intermetallic Fe₂Pd₅Ni₃ (space group C2/m); PBEsol; average nearest-neighbor distance at the 12-coordinate Pd site: 2.642 angstrom
intermetallic V₄AlSn (space group I422), lattice fixed to that of Ta₄AlSn; PBEsol; density of states within about 0.2 eV of the Fermi energy: 1.052 states/eV per atom; isotropic shear modulus μ (Hill approximation): 33.66 GPa; aggregate Young's modulus Y (VRH): 84.58 GPa; C11: 94.11 GPa; C12: 25.30 GPa; C13: 30.41 GPa
BaCa3S4 (space group Cmmm); r2SCAN; cell volume per atom: 25.7 Å³/atom
gadolinium manganese oxide (Gd₂Mn₂O₇) (space group C2/m); r2SCAN; cell volume per atom: 14.7 Å³/atom
BaCu2BiSb (space group Pmmn); r2SCAN; cell volume per atom: 24.6 Å³/atom
intermetallic ScHfLuTi₅ (space group Amm2); PBEsol; cell volume per atom: 19.2 Å³/atom
Au2 Bi1 In2 Ni2 Sb1 (space group Pm); r2SCAN; density of states within about 0.2 eV of the Fermi energy: 0.504 states/eV per atom
Mg2C (space group Fm-3m), -2.25% biaxial strain in the (001) plane, other dimensions held; PBEsol; computed direct gap E_g,dir: 1.748 eV
Na2CdSiSeS3 (space group Cmm2); HSE06; formation enthalpy: -0.95 eV atom⁻¹
V2NiRh (space group Cmcm), +3% uniaxial strain along [100]; vdW-DF-cx; density of states within about 0.2 eV of the Fermi energy: 1.110 states/eV per atom
rubidium scandium telluride (RbSc₅Te₈) (space group C2/m), uniaxial strain ε = +2% along [100]; r2SCAN0; computed direct gap E_g,dir: 2.173 eV
C₇H₈N₄S (space group P2₁); TM; m_h* (harmonic average over directions): 4.686 m_e
intermetallic Pd₂In (space group C2/m); HISS; computed E_g: 0.00 eV
lanthanum nickel zinc antimonide (La₂Ni₃ZnSb₄) (space group P4̄m2), uniaxial strain ε = +1% along [110]; BLYP; computed E_g: 0.00 eV
VIr3 (space group Pm-3m); PBEsol; a: 3.795 angstrom; mass density: 19.07 g/cm^3; average distance from each atom to its closest neighbor: 2.683 angstrom [experiment: a = 3.812 Å (L1_2)]
Pt2PdNi3 (space group P2/m); r2SCAN; total magnetic moment per atom: 0.60 μB/atom
intermetallic LuGaSn₂ (space group P4/nmm); PET-OMAD-S (machine-learned potential); K_0: 64 GPa
C₂H₆N₄Se₂ (space group P2₁/c), biaxially strained by +1.5% in the (001) plane, cell otherwise fixed; rVV10; computed E_g: 1.15 eV
HfTe₅ (hafnium pentatelluride) (space group Cmcm), lattice fixed to that of CrTe₅; rVV10; computed E_g: 0.00 eV [experiment: unstrained HfTe5 (Cmcm): band gap 0.01 eV (single crystal, 15 K, ARPES)]
intermetallic CoNi₁₂Cu₃ (space group P4/mmm); PET-OMat-S (machine-learned potential); isotropic shear modulus μ (Hill approximation): 84.44 GPa; aggregate Young's modulus Y (VRH): 221.1 GPa; C11: 257.5 GPa; C12: 161.0 GPa; C13: 161.3 GPa; C33: 257.1 GPa
titanium gallium bromide (TiGaBr₆) (space group R3̄); OFR2; density of states within about 0.2 eV of the Fermi energy: 0.304 states/eV per atom
copper bromide (CuBr₃) (space group R3̄m); HSE06; computed direct gap E_g,dir: 0.468 eV
intermetallic Ti₆CoNi (space group P6̄m2); r2SCAN; cell volume per atom: 15.5 Å³/atom
CoAu3Al4 (space group P-3m1); HSE06; formation enthalpy: -0.22 eV atom⁻¹
intermetallic Cd₃LaZr₂ (space group P4/mmm); SevenNet-l3i5 (machine-learned potential) (remark: doubtful: it relaxed to a cell whose proportions differ from the given one's by over 8%; without LO-TO splitting); highest-frequency Γ mode without LO–TO splitting: 144 cm^-1
cobalt iron nickel sulfide (Co₂FeNiS₆) (space group R3), uniaxial strain ε = -0.75% along [0001]; SevenNet-l3i5 (machine-learned potential); cell volume per atom: 14.1 Å³/atom
C2 Cl16 Si6 (space group P1̄), under 1.5 GPa; HSE06+D3(BJ); cell volume per atom: 22.0 Å³/atom
intermetallic Ni₂In₃ (space group P3̄m1), uniaxial strain ε = +1.2% along [0001]; SCAN; computed E_g: 0.00 eV
ScNi4Zn (space group F-43m); r2SCAN; cell volume per atom: 12.5 Å³/atom
vanadium iron rhodium silicide (V₄Fe₇RhSi₄) (space group P4̄3m); PBEsol; mass density: 7.596 g/cm^3; average distance from each atom to its closest neighbor: 2.397 angstrom; a: 5.615 angstrom; average nearest-neighbor distance at the 14-coordinate V site: 2.593 angstrom
LaCuSb2O7Cl (space group P4/mmm), at 12 GPa; PBEsol; total magnetic moment per atom: 0.07 μB/atom
europium gold germanide (Eu₂AuGe) (space group Fm3̄m), strained +2.25% in shear between [001] and [110]; PBEsol; density of states within about 0.2 eV of the Fermi energy: 3.241 states/eV per atom; mean Fermi speed: 0.794 10⁵ m/s; DOS spin polarization near E_F: 87.73 %; largest atomic spin magnetic moment: 6.471 μB; E_strain: 1.269 meV per atom; τ: 0.757 GPa